{"formula": "BaSrMgTeO6", "sg": "F-43m, cubic", "xc": "PET-OMat-S (machine-learned potential)", "atomic volume [Å³/atom]": 13.5}
{"formula": "wurtzite ZnSe", "sg": "P63mc, hexagonal", "case": "-0.75% (0001) biaxial strain", "xc": "Stillinger-Weber (force field)", "atomic volume [Å³/atom]": 22.6, "expt.": "unstrained ZnSe (P63mc): volume = 22.39 Å³/atom (diffraction)"}
{"formula": "CuAu-type In0.5Ga0.5P", "xc": "PET-MAD-S 1.6 (machine-learned potential)", "atomic volume [Å³/atom]": 22.9}
{"formula": "MgZnO2", "sg": "R-3m", "xc": "BLYP", "atomic volume [Å³/atom]": 10.2}
{"formula": "MnFeGa4O8", "sg": "F-43m, cubic", "case": "9 GPa", "xc": "SevenNet-0 (machine-learned potential)", "atomic volume [Å³/atom]": 10.6}
{"formula": "Zn2InAl3O8", "sg": "Cm, monoclinic", "case": "uniaxial [100] strain of -1%", "xc": "PBEsol+D3(BJ)", "atomic volume [Å³/atom]": 10.4}
{"formula": "hexagonal close-packed La", "case": "uniaxial [11-20] strain of +2.4%", "xc": "DFT-LDA", "atomic volume [Å³/atom]": 35.7, "expt.": "unstrained La (Fm-3m): volume = 37.13 Å³/atom (diffraction)"}
{"formula": "BiCoO3", "sg": "R3c", "xc": "MACE-MPA-0 (machine-learned potential)", "atomic volume [Å³/atom]": 12.6}
{"formula": "Sb2Se2Te", "sg": "R-3m, rhombohedral", "case": "uniaxial [1-100] strain of -1.5%", "xc": "PBE+D3(BJ)", "atomic volume [Å³/atom]": 27.7, "expt.": "unstrained Sb2Se2Te (R3m): volume = 28.79 Å³/atom (diffraction)"}
{"formula": "V3NbC3Si", "sg": "Immm, orthorhombic", "xc": "GGA-PBE", "atomic volume [Å³/atom]": 11.2}
{"formula": "Ir2AlSi2", "sg": "P-3m1, trigonal", "xc": "PW91", "atomic volume [Å³/atom]": 15.1}
{"formula": "Co2NiSi6", "sg": "P-3m1, trigonal", "xc": "SevenNet-0 (machine-learned potential)", "atomic volume [Å³/atom]": 13.0}
{"formula": "defect chalcopyrite CdGa2Se4", "sg": "I-4, tetragonal", "xc": "PBE+D3", "atomic volume [Å³/atom]": 26.1, "expt.": "volume = 25.28 Å³/atom (diffraction)"}
{"formula": "HgFe5O8", "sg": "I-4m2, tetragonal", "xc": "PBE+U", "atomic volume [Å³/atom]": 12.0}
{"formula": "RbMnW2O8", "sg": "C2/c, monoclinic", "xc": "PBE+U", "atomic volume [Å³/atom]": 19.3}
{"formula": "CuO", "sg": "P63mc, hexagonal", "xc": "DFT-LDA", "atomic volume [Å³/atom]": 10.8, "expt.": "CuO (C2/c): volume = 10.11 Å³/atom (diffraction)"}